First-principles data

formula & symmetry & case & measured & method & remark & result \\
\hline
GaBr2 & C2/m & - & - & HSE06+D3 & - & wavenumber of the lowest-lying optical phonon at the Brillouin zone centre (negative if imaginary) 27.09 cm⁻¹ \\
ordered LiBr0.25Cl0.75 & Amm2 & - & - & M05-2X & - & computed electronic band gap 8.98 eV \\
MgCdSSe & P63mc & - & - & PET-OMat-S (machine-learned potential) & - & compression modulus 48 GPa \\
Mn3HgTe4 & Pm & - & - & r2SCAN & not the ground state & wavenumber of the lowest-lying optical phonon at the Brillouin zone centre (negative if imaginary) 23.17 cm⁻¹ \\
wurtzite CdTe & - & under uniaxial strain of +1% in the [0001] direction & unstrained CdTe (F-43m): highest zone-centre phonon = 141 cm⁻¹ (Raman scattering) & sX-LDA & without LO-TO splitting & ω_max(Γ) 146 cm⁻¹ \\
BaAl2O4 & P6_322 & under uniaxial strain of -0.75% in the [1-100] direction & BaAl2O4 (P63): optical gap = 6.5 eV (roughly, at 10 K, by ultraviolet excitation spectroscopy, on a powder) & B3LYP+SOC & - & computed electronic band gap 5.91 eV \\
Zr2Se & P-3m1 & in the unit cell of Zr2S & - & WC & - & near-Fermi-level density of states (DOS, window half-width ≈ 0.2 eV) 0.421 states/eV per atom; average band velocity magnitude at EF 3.353 10⁵ m/s \\
TlHfS2Cl & P2_1/m & - & - & PBEsol & - & wavenumber of the lowest-lying optical phonon at the Brillouin zone centre (negative if imaginary) 26.64 cm⁻¹ \\
Ba2PtSi & R3m & - & - & r2SCAN & - & volume 37.3 Å³ per atom \\
ordered Mg1.5Zn0.5SnO4 & P-3m1 & - & - & PBEsol & - & wavenumber of the lowest-lying optical phonon at the Brillouin zone centre (negative if imaginary) -54.57 cm⁻¹; ⟨ε∞⟩ 4.100; orientationally averaged refractive index in the long-wavelength limit 2.025 \\
HfAu5Al4 & P4/mmm & - & - & PBEsol & - & volume 16.5 Å³ per atom \\
TaAlAg4 & F-43m & - & - & r2SCAN & - & volume 17.7 Å³ per atom \\
ScBrI2 & Cm & - & - & r2SCAN+D3(BJ) & - & volume 42.8 Å³ per atom \\
Mg2Cd3S5 & R3m & at 1 GPa & - & PBEsol & - & static dielectric constant 8.2 \\
ordered W0.5Mo0.5Rh & Cmmm & - & - & r2SCAN & - & near-Fermi-level density of states (DOS, window half-width ≈ 0.2 eV) 0.520 states/eV per atom; intraband plasma frequency ωp (isotropic average) 7.178 eV; direction-averaged resistivity scaling figure of merit (ρ0λ) 7.699 10⁻¹⁶ Ω m² \\
Co8N & Fm-3m & - & - & PBEsol & - & near-Fermi-level density of states (DOS, window half-width ≈ 0.2 eV) 1.116 states/eV per atom; spin polarization near the Fermi level -54.15 %; maximum local spin moment 1.914 Bohr magnetons \\
TiMoNbIr & F-43m & - & - & r2SCAN+SOC & - & near-Fermi-level density of states (DOS, window half-width ≈ 0.2 eV) 0.537 states/eV per atom; average band velocity magnitude at EF 2.651 10⁵ m/s \\
wurtzite CdS & P6_3mc & under uniaxial strain of -1.5% in the [1-100] direction & CdS (F-43m): highest zone-centre phonon = 246 cm⁻¹ (film, 4.1 nm, 100 K, in situ resonant Raman) & PBEsol & without LO-TO splitting & ω_max(Γ) 298 cm⁻¹ \\
YCuOTe & P4/nmm & - & - & PBEsol & - & computed electronic band gap 1.31 eV \\
Ba2SrCd2 & P-3m1 & - & - & MACE-MPA-0 (machine-learned potential) & - & E_f -0.22 eV atom⁻¹ \\
LiNbPtHg & F-43m & - & - & r2SCAN & - & volume 16.1 Å³ per atom \\
La2Rh4NiPtB2 & I4/mmm & - & - & PET-OMat-S (machine-learned potential) & - & arithmetic mean of the Voigt and Reuss shear moduli 55.45 GPa; Young's modulus (Voigt–Reuss–Hill average) 149.0 GPa; frequency of the highest optical mode at Γ in the computed cell 594.3 cm⁻¹; ΔH_mix relative to LaRh2PtB (P4/mmm) and LaRh2NiB (P4/mmm) -1.934 meV atom⁻¹; Hill-averaged Poisson ratio 0.343; aggregate compressional wave velocity VP 4.749 km/s \\
TiSeTe & P-3m1 & - & - & r2SCAN+D3(BJ) & - & volume 24.2 Å³ per atom \\
NaTl4Br3I2 & C2/m & - & - & HSE06 & - & electron effective mass 0.49 m_e \\